Computed values

Zr2Ta2FeCo (space group #89) (2/2 SL) was studied in EAM (force field) (remark: doubtful: it relaxed to a cell whose proportions differ from the given one's by over 8%), where its volume equals 16.8 Å³ per atom.

Within DFT-PBEsol, CoNiFeCu (space group #25) (1/1 SL) is found to have a net magnetic moment of 1.16 μB per atom.

NiCo3Al2 (space group #123) was studied in DFT (r2SCAN), where its net magnetic moment equals 0.46 μB per atom.

Within hybrid DFT (HSE06), Ni2Pd2Au (space group Pmmn) (2 + 2 superlattice) is found to have a calculated band gap of 0.00 eV.

Within SCAN+rVV10, Ir2Ni4Al2C (space group #123) is found to have a calculated band gap of 0.00 eV.

CuRuAl2 (space group #123) (4/4 SL) was studied in DFT (r2SCAN), where its calculated band gap equals 0.00 eV.

BaLiAs (space group #63) was studied in PET-MAD-S 1.6 (machine-learned potential), where its bulk modulus equals 29 GPa.

Ga2Se2S (space group I41md) was studied in AM05, where its mean electron effective mass equals 0.21 electron masses.

AgLaPdPtAl2 (space group #13) (2/2 SL) was studied in optB88-vdW (remark: doubtful: it includes the strain energy of another functional's geometry), where its formation energy equals -0.82 eV per atom.

When HgSe (F-43m) is measured, the volume is 28.15 Å³/atom (diffraction). Within SCAN, zinc-blende mercury selenide (space group #216) is found to have a volume of 29.1 Å³ per atom.

Within PET-OMAD-S (machine-learned potential), ordered ZrTe0.5Se0.5 (space group #14) (2/2 SL) is found to have a shear modulus (Hill average) of 45.62 GPa, a Young's modulus (Hill average) of 118.4 GPa, a Poisson's ratio (Hill average) of 0.298, a longitudinal speed of sound in a polycrystal of 4.639 km/s, a transverse speed of sound in a polycrystal of 2.489 km/s and an elastic Debye temperature of 295.6 K.

Sc2GeTe (space group #166) was studied in DFT (LDA) (remark: doubtful: it includes the strain energy of another functional's geometry), where its formation energy equals -1.08 eV per atom.